DFT results

| compound | space group | system | theory | remark | result | lab value |
|---|---|---|---|---|---|---|
| Al<sub>2</sub>O<sub>3</sub> | R-3, #148 | - | GGA-PBEsol | without LO-TO splitting | ω<sub>max</sub>(Γ) 727 cm^-1 | Al2O3 (corundum, R-3c): highest zone-centre phonon = 751 cm⁻¹ (ceramic, Raman backscattering) |
| Cd3Zn2Se4Te | Cm | - | TPSS | doubtful: it includes the strain energy of another functional's geometry | ΔE<sub>f</sub> -0.6 eV/atom | - |
| WO<sub>2</sub> | P6<sub>3</sub>/mmc, #194 | - | rVV10 | - | Hill shear modulus 60.76 GPa; Young's modulus E in the Hill approximation 154.3 GPa; elastic tensor component C<sub>11</sub> 503.3 GPa; elastic tensor component C<sub>12</sub> 168.4 GPa; elastic tensor component C<sub>13</sub> 14.56 GPa | - |
| delafossite ScCuO<sub>2</sub> | R-3m, #166 | 1.5 GPa | GGA-PBEsol | - | calculated VBM–CBM gap 2.2 eV | ScCuO2 (3-layer polytype, R-3m) at ambient pressure: optical gap = 3.88 eV (powder, UV-vis absorption spectra) |
| pyrophanite (MnTiO3) | R-3 | - | r2SCAN+rVV10 | - | maximum local spin moment 4.433 μB | ordered moment = 4.529 μB (for Mn, 5 K, neutron powder diffraction) |
| Bi<sub>2</sub>VO<sub>5</sub> | Cmc2<sub>1</sub>, #36 | - | r²SCAN | - | net magnetic moment μ 0.0 μ_B/atom | - |
| cubic Cs3AlF6 | Fm-3m | - | r²SCAN | - | CBM effective mass 0.44 mₑ | - |
| rutile SnO<sub>2</sub> | - | - | r²SCAN | - | bulk modulus B 215 GPa | bulk modulus = 205 GPa |
| WO3 | P4/nmm | +1.6% biaxial strain in the (001) plane | WC | - | calculated direct band gap 0.516 eV | unstrained WO3 (P21/c): smallest direct gap = 3.5 eV (direct optical gap, photoelectrochemical) |
| ordered Si<sub>0.5</sub>Ge<sub>0.5</sub> | P-3m1, #164 | ε_[0001] = -3%, uniaxial | GGA-PBEsol | - | V/N 21 Å³/atom | - |
| CaMn<sub>2</sub>P<sub>2</sub> | P-3m1, #164 | - | WC | - | calculated VBM–CBM gap 0.0 eV | - |
| NbTi<sub>2</sub>VO<sub>8</sub> | Cmm2, #35 | - | GGA-PBE | - | mass per unit volume 4.659 g/cm^3; mean nearest-neighbor separation 1.965 Å; a-axis lattice constant 6.594 Å; unit-cell edge length b 6.636 Å; c-axis length 5.989 Å; average of the 6 shortest interatomic distances from the Nb site 1.998 Å | - |
| spinel ZnSc<sub>2</sub>O<sub>4</sub> | - | - | GGA-PBEsol | - | CBM effective mass 0.41 mₑ | - |
| Al<sub>2</sub>NP | R3m, #160 | - | TPSS | doubtful: it includes the strain energy of another functional's geometry | ΔE<sub>f</sub> -0.7 eV/atom | - |
| Ga<sub>5</sub>AlN<sub>6</sub> | P31m, #157 | +1.5% biaxial (0001) strain at constant perpendicular cell length | HSE06@PBE | - | calculated direct band gap 3.083 eV | - |
| HfZr3O8 | P-4m2 | +1.2% uniaxial strain along [001] | PET-OMat-S (machine-learned potential) | - | V/N 12 Å³/atom | - |
| PdTe<sub>2</sub> | P-3m1, #164 | 6 GPa | GGA-PBE | - | N(E) within ~0.2 eV of E<sub>F</sub> 0.504 states/eV per atom | - |
| YGa<sub>3</sub>N<sub>4</sub> | P3m1, #156 | - | GGA-PBE | - | V/N 14 Å³/atom | - |
| lonsdaleite Si | - | - | HSE | - | calculated VBM–CBM gap 1.0 eV | band gap = 1.2 eV (4-layer polytype, optical transmission) |
| Sr<sub>3</sub>Ca<sub>3</sub>Au<sub>2</sub>ZnHg | Amm2, #38 | under biaxial strain of -2.4% in the (001) plane | GGA-PBEsol | - | V/N 29 Å³/atom | - |
| ordered GaP<sub>0.25</sub>As<sub>0.75</sub> | Cm, #8 | - | r²SCAN | - | V/N 22 Å³/atom | - |
| PbGe<sub>2</sub> | P-6m2, #187 | - | PET-MAD-S 1.6 (machine-learned potential) | - | wavenumber of the lowest-lying optical phonon at the Brillouin zone centre (negative if imaginary) 21.44 cm^-1 | - |
| ordered Sn<sub>0.125</sub>Si<sub>0.875</sub> | Amm2, #38 | - | GGA-PBEsol | - | bulk modulus B 83 GPa | - |
| hexagonal ZnTe | P6<sub>3</sub>mc, #186 | - | PET-MAD-S 1.6+D3(BJ) (machine-learned potential) | - | V/N 28 Å³/atom | volume = 27.59 Å³/atom (diffraction) |
| stannite Ag<sub>2</sub>ZnSnTe<sub>4</sub> | - | ε_[001] = -1.5%, uniaxial | MACE-MPA-0 (machine-learned potential) | - | V/N 33 Å³/atom | - |
| Hf<sub>4</sub>Co<sub>7</sub>Ge<sub>6</sub> | Im-3m, #229 | - | r²SCAN | doubtful: it includes the strain energy of another functional's geometry | ΔE<sub>f</sub> -0.5 eV/atom | - |
| KTiH<sub>3</sub> | Pm-3m, #221 | - | PET-OMat-S (machine-learned potential) | not the ground state | Hill shear modulus 27.46 GPa; Young's modulus E in the Hill approximation 67.66 GPa; largest normal-mode wavenumber at the simulation cell's Brillouin-zone center 1326 cm^-1; Poisson's ratio from the Hill-averaged bulk and shear moduli 0.232; v<sub>L</sub> (polycrystal) 5.823 km/s; v<sub>t</sub> (polycrystal) 3.441 km/s | - |
| TiSiO4 | Cmmm | +3% biaxial strain in the (001) plane | GGA-PBEsol | - | V/N 10 Å³/atom | - |
| Mn<sub>3</sub>GaN | Pm-3m, #221 | - | r²SCAN | - | N(E) within ~0.2 eV of E<sub>F</sub> 0.682 states/eV per atom; spin polarization P close to the Fermi level -35.64 %; maximum local spin moment 2.886 μB | ordered moment = 2.34 μB (cubic, for Mn, 4.2 K) |
| Pd<sub>3</sub>Hg | Pm-3m, #221 | - | revPBE | - | N(E) within ~0.2 eV of E<sub>F</sub> 1.032 states/eV per atom; Fermi velocity averaged over the Fermi surface 3.217 10⁵ m/s; Hill shear modulus 34.53 GPa; Young's modulus E in the Hill approximation 95.29 GPa; elastic tensor component C<sub>11</sub> 152.1 GPa; elastic tensor component C<sub>12</sub> 122.2 GPa | - |
| Zr<sub>2</sub>TiVSi<sub>4</sub> | Pmm2, #25 | - | DFT-LDA | - | ΔE<sub>f</sub> -0.6 eV/atom | - |
| Rb<sub>2</sub>SnCl<sub>6</sub> | Fm-3m, #225 | at the lattice parameters of Rb<sub>2</sub>SnBr<sub>6</sub> | r²SCAN | - | mean nearest-neighbor separation 2.760 Å; mean first-shell distance ⟨R⟩ for the Cl site 2.460 Å | - |